| crystal | symmetry | case | method | remark | result | experiment |
|---|---|---|---|---|---|---|
| tetragonal TiO2 | I-42d | on the lattice of SnO2 | GGA-PBEsol | - | frequency of the lowest Γ-point optical mode (negative values denote imaginary frequencies) 35.84 cm^-1; average ε_∞ 3.304; n_∞ (orientational average) 1.818 | unstrained TiO2 (phase not stated): refractive index = 2.853 (single crystal, at 435.8 nm, 298 K); unstrained TiO2 (rutile, P42/mnm): electronic permittivity = 7.37 (weighted mean over directions) |
| trigonal RuCo2Si6 | P-3m1 | - | rSCAN | - | electronic density of states near the Fermi level (within about 0.2 eV) 0.319 states/eV per atom | - |
| cubic K2LuAuI6 | Fm-3m | - | GGA-PBEsol | - | average volume per atom 40.2 Å3/atom | - |
| orthorhombic Ag4CuNiSn2 | Pmm2 | - | GGA-PBE | - | average volume per atom 17.5 Å3/atom | - |
| Y6InGaN8 | C2/m | -0.8% uniaxial strain along [010] | DFT-LDA | - | harmonic average of the effective mass of holes over crystal directions 0.571 m_0; strain energy per atom 0.682 meV/atom; stress along the uniaxial loading direction (positive for tension) -2.018 GPa | - |
| monoclinic ordered Ta0.6Nb0.4C | Cm | - | GGA-PBEsol | - | electronic density of states near the Fermi level (within about 0.2 eV) 0.803 states/eV per atom | - |
| trigonal HfNbAlC | P-3m1 | on the lattice of TiNbAlC | GGA-PBE | - | electronic density of states near the Fermi level (within about 0.2 eV) 0.338 states/eV per atom | - |
| NaLaPI | P4/mmm | on the lattice of NaLaAsI | GW (G0W0@PBE) | - | computed VBM–CBM gap 0.57 eV | - |
| rhombohedral YAlO3 | R-3 | at 4.5 GPa | PET-OMat-S (machine-learned potential) | - | average volume per atom 11.2 Å3/atom | YAlO3 (P63/mmc) at ambient pressure: volume = 12.34 Å³/atom (diffraction) |
| TaSe2 | R-3m | - | DFT-LDA | - | E_f -0.82 eV/atom | - |
| trigonal VPtS2Se2 | P-3m1 | -0.8% biaxial strain in the (0001) plane | PBE+D3(BJ) | - | average volume per atom 18.6 Å3/atom | - |
| rhombohedral TaCrC2 | R-3m | on the lattice of TaWC2 | AM05 | - | net spin moment 0.45 μB/atom | - |
| rhombohedral ordered GaAs0.4Sb0.6 | R3m | +1% biaxial strain in the (0001) plane | GGA-PBEsol | - | computed VBM–CBM gap 0.00 eV | - |
| monoclinic MnFeSb2O6 | Cm | - | GGA-PBE | - | mass per unit volume 5.506 g/cm³; average nearest-neighbor distance ⟨d_NN⟩ 1.955 Å; lattice parameter a 5.755 Å; b-axis lattice constant 5.633 Å; c-axis lattice parameter 8.392 Å; angle between the a and c axes of the conventional cell 93.32 deg | - |
| Hf3TiN4 | Cmmm | +2% biaxial strain in the (100) plane, other dimensions held | DFT-LDA | - | electronic density of states near the Fermi level (within about 0.2 eV) 0.373 states/eV per atom | - |
| orthorhombic Re2MoO9 | Cmmm | - | PET-OMAD-S (machine-learned potential) | without LO-TO splitting | highest-frequency Γ mode without LO–TO splitting 857 cm^-1 | - |
| orthorhombic K4NaMnO4 | Pmmn | - | r²SCAN | - | largest atomic spin magnetic moment 3.600 μ_B | - |
| Mn3FeGe4 | R3 | at 4 GPa | GGA-PBE | - | relative volume change -2.494 % | - |
| TaNb2N3 | P-6m2 | -3% biaxial strain in the (0001) plane | GGA-PBEsol | - | average volume per atom 10.1 Å3/atom | - |
| monoclinic ordered Sn0.25Si0.75 | P2/m | - | GFN1-xTB (tight binding) | - | average volume per atom 24.0 Å3/atom | - |
| tetragonal BeCdSi2P4 | I-4 | - | GGA-PBEsol | - | harmonic average of the effective mass of holes over crystal directions 0.300 m_0 | - |
| MgO | Fm-3m | - | r²SCAN | - | average ε_∞ 2.995; n_∞ (orientational average) 1.731; birefringence Δn (n_e − n_o) 0.000 | electronic permittivity = 3.01 (295 K, from oscillator fit to reflectance, infrared reflectance), refractive index = 1.736 (fcc, at 589 nm) |
| hexagonal HfCrN2 | P-6m2 | on the lattice of HfTiN2 | GGA-PBEsol | doubtful | average band velocity magnitude at E_F 2.715 10⁵ m/s | - |
| MgRuSn4 | I4/mcm | - | r²SCAN | doubtful | electronic density of states near the Fermi level (within about 0.4 eV) 0.222 states/eV per atom | - |
| monoclinic Ca2BiTaO6 | P2_1/c | - | r2SCAN+rVV10 | - | average volume per atom 13.8 Å3/atom | - |
| GaAl2PAs2 | P3m1 | - | WC | - | computed minimum direct band gap 1.031 eV | - |
| monoclinic AlB2N2P | Cm | - | PBE+D3(BJ) | - | E_f -0.51 eV/atom | - |
| orthorhombic CoFe | Imma | - | r2SCAN+rVV10 | doubtful: it includes the strain energy of another functional's geometry | ΔE vs. R-3m order -3.661 meV/atom | - |
| HgCd3S4 | P3m1 | on the lattice of HgZn3S4 | PBE+D3(BJ) | - | effective mass of electrons 0.11 m_0 | - |
| monoclinic TiPtS2Se2 | P2/m | - | rVV10 | - | average volume per atom 21.4 Å3/atom | - |
| SnPbSe2 | - | nanosheet | SevenNet-l3i5 (machine-learned potential) | - | E_f -0.44 eV/atom | - |
| tetragonal PdPt2Si3 | P4mm | - | DFT-LDA | - | E_f -0.64 eV/atom | - |